DFT results

monoclinic AlIn2GaAs3P [Cm] | PBEsol+D3(BJ) | volume 24.0 Å³ per atom
cubic LaAg [Pm-3m] | GGA-PBEsol | volume 26.4 Å³ per atom [experimental value: volume = 26.58 Å³/atom (diffraction)]
monoclinic MgVAsO6 [Cm] | GGA-PBEsol | volume 12.4 Å³ per atom
Hf3Nb5N8 [Amm2] | GGA-PBE | volume 11.2 Å³ per atom
LuCuS2 [P3m1] | PET-OMAD-S (machine-learned potential) | volume 18.7 Å³ per atom [experimental value: LuCuS2 (Pnma): volume = 20.06 Å³/atom (diffraction)]
Hf2SnGeO8 [Immm] | GGA-PBE | volume 12.0 Å³ per atom
tetragonal cobalt distannide [I4/mcm] | MACE-MPA-0 (machine-learned potential) | volume 18.6 Å³ per atom [experimental value: volume = 18.42 Å³/atom (diffraction)]
monoclinic AlGaO3 | SevenNet-l3i5 (machine-learned potential) | volume 10.2 Å³ per atom